DFT results

Calculations on SnCo₂Fe (space group #123) (under biaxial strain of +0.8% in the (001) plane) with r2SCAN meta-GGA yield an average volume per atom of 13 A^3/atom. Calculations on Fe₂CaC₂ (space group #139) (under 2 GPa) with MACE-MPA-0 (machine-learned potential) yield an average volume per atom of 12 A^3/atom. With r2SCAN+rVV10, we obtain for Nb4Te5S3 (space group Cm) an average volume per atom of 25 A^3/atom. Calculations on Ta₃SiC (space group #63) with vdW-DF yield an average volume per atom of 15 A^3/atom. With HSE06 hybrid DFT, we obtain for YNaK₂Cl₆ (space group #148) an average volume per atom of 30 A^3/atom. Calculations on Nb2PtNiCu2Al2 (space group P-4m2) with GGA-PBEsol yield an average volume per atom of 14 A^3/atom. Calculations on NbB₄ (space group #71) with r2SCAN meta-GGA yield an average volume per atom of 9 A^3/atom. With MACE-MPA-0 (machine-learned potential), we obtain for CuRu₇ (space group #225) an average volume per atom of 14 A^3/atom. Calculations on Ga₂Mn₂Y₂B (space group #12) with PET-OMAD-S (machine-learned potential) yield an average volume per atom of 16 A^3/atom. With MACE-MPA-0+D3(BJ) (machine-learned potential), we obtain for MnK₂S₂ (space group #72) (uniaxial strain ∥ [100]: -1.5%) an average volume per atom of 27 A^3/atom. In experiments on unstrained MnK2S2 (Ibam), the volume is 27.06 Å³/atom (diffraction). Calculations on IrNiCo₈ (space group #156) with SevenNet-0 (machine-learned potential) yield an average volume per atom of 11 A^3/atom. Calculations on W₅Te₈ (space group #12) (uniaxial strain ∥ [001]: +1.5%) with r2SCAN meta-GGA yield an average volume per atom of 24 A^3/atom. With LAK, we obtain for delta-AuSn (space group P63/mmc) (-1% biaxial strain in the (0001) plane) an average volume per atom of 25 A^3/atom. Experiment gives unstrained AuSn (P63/mmc) a volume of 22.35 Å³/atom (diffraction). Calculations on Mg4SSe2Te (space group C222) (+1.6% uniaxial strain along [001]) with GGA-PBEsol yield an average volume per atom of 27 A^3/atom. Calculations on Sc₂LaSi₄ (space group #71) with r2SCAN meta-GGA yield an average volume per atom of 20 A^3/atom. With HSE06+D3, we obtain for Ga₇InTe₃Se₅ (space group #156) (under biaxial strain of +3% in the (0001) plane) an average volume per atom of 29 A^3/atom.